Computed values

When gamma-Si3N4 [Fd-3m, No. 227] is calculated with GGA-PBE (remark: doubtful: it includes the strain energy of another functional's geometry), the formation energy is -0.87 eV/atom. Measurements on it find a formation enthalpy of -776 kJ/mol, or -1.149 eV/atom (powder, oxide melt drop solution calorimetry).
We ran GGA-PBEsol on NdFeS3 [Pm-3m, No. 221] and found that its formation energy is -1.01 eV/atom.